Within PET-MAD-S 1.6 (machine-learned potential), InAl3P3Sb (Pmm2) is found to have an atomic volume of 24 Å^3/atom. Within HSE06, Au5Al (No. 123) (in the Pt5Al lattice) is found to have a calculated energy band gap of 0.0 eV. Within BLYP, CuPtAgAl (No. 216) is found to have a density of states within about 0.2 eV of the Fermi energy of 0.321 states/eV per atom and an average band velocity magnitude at EF of 10.75 10⁵ m/s. Within PBEsol, chalcopyrite zinc tin arsenide (uniaxial strain ε = -1.6% along [001]) (remark: doubtful: differences from other cells or methods may come from unequal k-meshes, smearings or other settings; without LO-TO splitting) is found to have a highest-frequency Γ mode without LO–TO splitting of 239 cm⁻¹. Within r2SCAN, ZrCu2Pb2 (No. 139) (in the ZrCu2Ge2 lattice) is found to have a calculated energy band gap of 0.0 eV. Within PET-OMAD-S+D3(BJ) (machine-learned potential), cinnabar (mercury sulfide) (biaxially strained by +1% in the (0001) plane) is found to have a frequency of the lowest Γ-point optical mode (negative values denote imaginary frequencies) of 35.54 cm⁻¹. In the lab, CaSnN2 (R-3m) shows a band gap of 2.3 eV (UV-vis diffuse reflectance). CaSnN2 (No. 129) was studied in WC, where its calculated minimum vertical band gap equals 1.247 eV. Within r2SCAN, K3NaSe4O10 (No. 6) is found to have a ΔHf of -1.2 eV atom⁻¹. Within PBEsol, Ag3Zn2Al (No. 65) is found to have a density of states within about 0.2 eV of the Fermi energy of 0.205 states/eV per atom. Within r2SCAN, Rb2AcLaSe4 (No. 10) is found to have an atomic volume of 35 Å^3/atom. Within LDA, BaAuNiGa (R3m) is found to have a density of states within about 0.2 eV of the Fermi energy of 0.745 states/eV per atom and an average band velocity magnitude at EF of 3.893 10⁵ m/s. ZnHg3SeTe3 (No. 160) was studied in r2SCAN, where its atomic volume equals 32 Å^3/atom. Pt7Sb (No. 225) was studied in r2SCAN, where its ΔHf equals -0.1 eV atom⁻¹. Pd3In (No. 221) was studied in mBEEF, where its density of states within about 0.2 eV of the Fermi energy equals 0.783 states/eV per atom and its average band velocity magnitude at EF equals 3.690 10⁵ m/s. Within PBEsol, NaSbTi2O6 (No. 12) is found to have an atomic volume of 15 Å^3/atom. Within HSE06, WPd2Ag (No. 123) is found to have an atomic volume of 16 Å^3/atom.